First-principles data

When TaNbS3Se (P3m1) (+1.6% biaxial strain in the (0001) plane) is calculated with PBE+D3(BJ), the atomic volume is 19.9 Å³/atom.
When rutile TiO2 (uniaxial strain ε = +3% along [001]) is calculated with MACE-MPA-0 (machine-learned potential), the atomic volume is 10.8 Å³/atom. Measurements on unstrained TiO2 (P42/mnm) find a volume of 10.39 Å³/atom (300 K, diffraction).